First-principles data

crystal	symmetry	system	experimental value	functional	remark	top zone-centre optical mode [1/cm]
tetragonal Cu₂InAlSe₄	I4̄	+1.5% (001) biaxial strain	-	HSE06	without LO-TO splitting	347
CaAl2S4	R-3m	+4.5% shear strain between [1-100] and [0001]	-	PET-OMAD-S+D3(BJ) (machine-learned potential)	without LO-TO splitting	588
orthorhombic Ga₂Al₂As₃Sb	Cmm2	+2% strain applied along the [010] axis	-	MACE-MPA-0 (machine-learned potential)	without LO-TO splitting	317
thortveitite-type Sc2Ge2O7	C2/m	-1.5% biaxial strain in the (100) plane	-	PBEsol	without LO-TO splitting	999
Zr3ZnAl2	P4/mmm	-	-	PET-MAD-S 1.6 (machine-learned potential)	without LO-TO splitting	311
tetragonal BeZnPb₂N₄	I4̄	-	-	PET-MAD-S 1.6+D3(BJ) (machine-learned potential)	without LO-TO splitting	603
MgPbF6	R-3	-	-	SevenNet-0 (machine-learned potential)	without LO-TO splitting	538
rock-salt ZnTe	Fm-3m	-	ZnTe (zinc blende, F-43m): highest zone-centre phonon = 177 cm⁻¹ (single crystal, 300 K, off-resonance Raman)	rVV10	without LO-TO splitting	47
FeZn2Cu	P4/mmm	-	-	HSE06	without LO-TO splitting	226
trigonal Ag₂Se	P3̄m1	-	-	SevenNet-0 (machine-learned potential)	without LO-TO splitting	104
K4Cu4SeS3	Imm2	-	-	r2SCAN	without LO-TO splitting	313
Cu2Co2PtNi	P4/mmm	-1% biaxial strain in the (001) plane	-	EAM (force field)	without LO-TO splitting	289
BeAg2I4	I-42m	-	-	PBEsol	without LO-TO splitting	437
Ag2ZnPbSe4	I-42m	at 3 GPa	-	PET-OMat-S (machine-learned potential)	without LO-TO splitting	215
tetragonal BaNiZnAl₂	I4mm	-	-	PET-OMat-S (machine-learned potential)	without LO-TO splitting	259
cubic Bi₁₂SnO₂₀	I23	ε = -3.6% along [111], all other strain components zero	-	r2SCAN	without LO-TO splitting	655
monoclinic Sr₂Bi₂O₂Te₃	C2/m	-	-	r2SCAN	without LO-TO splitting	514
cubic Rb₂SCl₆	Fm3̄m	+0.5% strain applied along the [111] axis	-	PBEsol	without LO-TO splitting	351
Ge6SiC	R3m	+0.5% uniaxial strain along [0001]	-	MACE-MPA-0 (machine-learned potential)	without LO-TO splitting	534
rhombohedral Pb₄SnSe₂Te₃	R3m	-	-	PBEsol	without LO-TO splitting	139
wolframite-type ScTaO4	P2/c	-1% uniaxial strain along [010]	-	PBEsol	without LO-TO splitting	819
trigonal Ga₂Al₂N₃P	P3m1	at 5 GPa	-	PET-OMat-S (machine-learned potential)	without LO-TO splitting	711
tetragonal V₂Co	I4/mcm	-	-	HSE06	without LO-TO splitting	358
Zr4PbGe	Imma	-	-	PET-OMat-S (machine-learned potential)	without LO-TO splitting	243